First-principles data

r2SCAN predicts that GdSc14TiO24 (P1) has a shear elastic modulus of 83 GPa and a Young modulus of 215 GPa.
r2SCAN+U predicts that Ba4Cu3O10S (I-43m) has a bulk elastic modulus of 96 GPa.
r2SCAN gives the (01-15) surface plane of CuMg2Ni3 (R-3m) (spin-paired calculation) a work function Φ of 4.17 eV.
r2SCAN gives Au2BaS4Sn (I222) a bulk elastic modulus of 31 GPa.
r2SCAN gives Hf2InRh2 (P4/mbm) a shear elastic modulus of 56 GPa and a Young modulus of 149 GPa.
r2SCAN gives M-fergusonite DyO4Ta a high-frequency dielectric constant of 4.32, a min. optical phonon freq. (Γ point) of 108 cm^-1 and a highest optical phonon frequency for q → 0 including the nonanalytic term of 828 cm^-1. Experiment gives DyO4Ta (M'-type fergusonite, P2/a, P2/c) an electronic permittivity of 4.66 (ceramic, 300 K, infrared reflectivity fit).
G0W0 with spin-orbit coupling gives GeO12Sr4Ti3 (Im-3m) a calculated energy band gap of 4.08 eV.
r2SCAN predicts that AsBa6Mo5O24 (P-1) (remark: the magnetic order is undecided) has a magnetic moment per atom of 0.03 μB per atom.
r2SCAN gives AlNb6Tc7 (R-3) a shear elastic modulus of 114 GPa and a Young modulus of 296 GPa.
r2SCAN gives Ni2Sc3Zr3 (Cm) (remark: the magnetic order is undecided) a magnetic moment per atom of 0.15 μB per atom.
the study of adsorption in HSE06+D4 (starting from r2SCAN's structures) gives the (0 1 0) surface plane of Sc2Te3 (C2/m) a ΔE_ads(CO) at the HSE06-D4 level of -0.73 eV.
r2SCAN predicts that C15 Fe2Zr has a shear elastic modulus of 85 GPa and a Young modulus of 210 GPa. Measurements on it find a shear modulus of 75.6 GPa (longitudinal and transverse sound velocities) and a Young's modulus of 186 GPa (polycrystal, sound velocities).
r2SCAN gives the (012) surface of Zr4CuAl7 (P2/m) an E_surf of 1.89 J m-2.
r2SCAN+U gives the (110) surface of La3CuO6 (P2/m) an IP of 5.40 eV.
r2SCAN+U predicts that Sr2YFe3O8 (P4/mmm) has a magnetic moment per atom of 0.00 μB per atom.
band alignment in G0W0 (on r2SCAN's bands) gives the (10-14) surface plane of BaSrTe2 (R-3m) a quasiparticle ionisation energy (IE) from G_0W_0 of 5.65 eV and a depth of the G0W0 conduction band minimum below the vacuum level at the most stable surface of 2.56 eV.